monoclinic TaCl4 (tantalum(IV) chloride) [C2/m, monoclinic] by AM05 (remark: it relaxed far from the starting structure) → cell length a 18.489 Å, unit-cell parameter b 6.762 Å, unit cell dimension c 11.720 Å, angle between the a and c axes 129.45 deg [experiment: a = 11.898, b = 6.775, c = 8.145 Å (diffraction cell quoted from ICSD 402406, on the paper's own axes)]
half-Heusler BiPtLu by OFR2 → cell length a 6.581 Å [experiment: a = 6.58 Å (half-Heusler (MgAgAs type), single crystal, X-ray diffraction)]
monoclinic FePS3 (iron thiophosphate) [C2/m, monoclinic] by r²SCAN+rVV10 → cell length a 5.864 Å, unit-cell parameter b 10.302 Å, unit cell dimension c 6.697 Å, angle between the a and c axes 107.30 deg [experiment: a = 5.934, b = 10.294, c = 6.709 Å (single crystal, single-crystal XRD, on the paper's own axes)]
orthorhombic PdAg2O2 [Immm, orthorhombic] by rVV10 → cell length a 3.060 Å, unit-cell parameter b 4.629 Å, unit cell dimension c 10.076 Å [experiment: a = 3.008 Å (X-ray powder diffraction, on the paper's own axes)]
AlB2-type lutetium diboride by PBE → cell length a 3.234 Å, unit cell dimension c 3.698 Å [experiment: a = 3.246, c = 3.704 Å (hexagonal)]
tetragonal Ni3P (trinickel phosphide) [I-4, tetragonal] by r²SCAN → cell length a 8.871 Å, unit cell dimension c 4.321 Å [experiment: a = 8.955 Å (Ni3P type, 298 K, powder XRD)]
α-gallium(III) fluoride by PBEsol → cell length a 4.996 Å, unit cell dimension c 13.131 Å [experiment: a = 5.012, c = 12.99 Å (293 K, diffraction)]
B1 strontium monosulfide by r²SCAN+rVV10 → cell length a 6.017 Å [experiment: a = 6.02 Å]
tetragonal CuSr2O2Br2 [I4/mmm, tetragonal] by BLYP (remark: it relaxed far from the starting structure) → cell length a 4.040 Å, unit cell dimension c 28.062 Å [experiment: a = 3.991, c = 17.136 Å (single crystal, single-crystal X-ray diffraction)]
tetragonal CoLaGe3 [I4mm, tetragonal] by optB88-vdW → cell length a 4.374 Å, unit cell dimension c 9.910 Å [experiment: a = 4.35, c = 9.868 Å (diffraction)]
1T-vanadium(IV) selenide [P-3m1, trigonal] by BEEF-vdW → cell length a 3.423 Å, unit cell dimension c 6.568 Å [experiment: a = 3.356, c = 6.104 Å (1T trigonal, powder X-ray diffraction)]
manganese germanium phosphide chalcopyrite by BEEF-vdW → cell length a 5.605 Å, unit cell dimension c 10.681 Å
C15 Mo2Hf by r²SCAN+D3 → cell length a 7.519 Å [experiment: a = 7.562 Å (MgCu2 type)]
B3 beryllium monosulfide by LDA → cell length a 4.796 Å [experiment: a = 4.87 Å (ZnS type)]
monoclinic Hg2SO4 (dimercury sulfate) [P2/c, monoclinic] by PBE+D3 → cell length a 6.280 Å, unit-cell parameter b 4.521 Å, unit cell dimension c 8.607 Å, angle between the a and c axes 92.60 deg [experiment: a = 6.277, b = 4.429, c = 8.36 Å (single crystal, 295 K, single-crystal X-ray diffraction, on the paper's own axes)]
cubic Laves phase Cr2Zr by optB86b-vdW → cell length a 7.086 Å [experiment: a = 7.207 Å (C15 Cu2Mg type, high-temperature phase)]
α-cobalt metal [P63/mmc, hexagonal] by rVV10 → cell length a 2.504 Å, unit cell dimension c 4.049 Å [experiment: a = 2.51 Å (hcp, 298 K)]
D022 Pd3Ta [I4/mmm, tetragonal] by r²SCAN-L → cell length a 3.923 Å, unit cell dimension c 8.055 Å [experiment: a = 3.88, c = 7.978 Å (D022)]
cubic potassium trifluoromanganate by vdW-DF3-opt2 → cell length a 4.180 Å [experiment: a = 4.19 Å]
Sm4GaSbS9 [Aea2] by SCAN → cell length a 13.667 Å, unit-cell parameter b 14.043 Å, unit cell dimension c 14.290 Å [experiment: a = 13.64, b = 13.983, c = 14.166 Å (293 K, diffraction, on the paper's own axes)]
stannite copper cadmium tin selenide by r²SCAN → cell length a 5.853 Å, unit cell dimension c 11.467 Å [experiment: a = 5.832 Å (tetragonal)]
monoclinic CaB3O3(OH)5·4H2O [P21/c, monoclinic] by B3LYP → cell length a 8.502 Å, unit-cell parameter b 12.339 Å, unit cell dimension c 10.734 Å, angle between the a and c axes 113.81 deg
LaNi12B6 [Cmc21] by revPBE+D3 → cell length a 9.483 Å, unit-cell parameter b 7.309 Å, unit cell dimension c 10.913 Å [experiment: a = 9.598, b = 7.414, c = 11.075 Å (diffraction, on the paper's own axes)]
ilmenite iron titanium trioxide [R-3, rhombohedral] by PBE+D3 → cell length a 5.054 Å, unit cell dimension c 13.954 Å [experiment: a = 5.088, c = 14.073 Å (ilmenite, 298 K)]
monoclinic Cu2PbO2 [C2/c, monoclinic] by MS2 → cell length a 8.013 Å, unit-cell parameter b 8.229 Å, unit cell dimension c 6.043 Å, angle between the a and c axes 132.89 deg [experiment: a = 8.223, b = 8.289, c = 6.015 Å (diffraction, on the paper's own axes)]
alpha-hexaboron monoxide by revPBE → cell length a 5.416 Å, unit cell dimension c 12.387 Å [experiment: a = 5.386, c = 12.319 Å (diffraction)]
Ni [Fm-3m] by rVV10 → cell length a 3.536 Å [experiment: a = 3.524 Å (fcc)]
orthorhombic SnCu2Tl2S4 [Ibam, orthorhombic] by r²SCAN+rVV10 → cell length a 5.266 Å, unit-cell parameter b 11.350 Å, unit cell dimension c 13.476 Å [experiment: a = 5.379, b = 11.268, c = 13.413 Å (175 K, diffraction, on the paper's own axes)]
AlB2-type manganese diboride by HSEsol → cell length a 3.012 Å, unit cell dimension c 3.066 Å [experiment: a = 3.006, c = 3.038 Å (powder, 300 K, X-ray diffraction)]
TiOBr [Pmmn] by r²SCAN+U+rVV10 → cell length a 3.522 Å, unit-cell parameter b 3.777 Å, unit cell dimension c 8.505 Å [experiment: a = 3.485 Å (short in-plane axis, on the paper's own axes)]
hexagonal Mn2Nb [P63/mmc, hexagonal] by r²SCAN → cell length a 5.033 Å, unit cell dimension c 8.052 Å [experiment: a = 4.88, c = 7.98 Å (C14)]
monoclinic indium orthoniobate by vdW-DF2 → cell length a 4.951 Å, unit-cell parameter b 5.973 Å, unit cell dimension c 5.293 Å, angle between the a and c axes 91.01 deg [experiment: a = 4.836, b = 5.771, c = 5.144 Å (powder X-ray diffraction, on the paper's own axes)]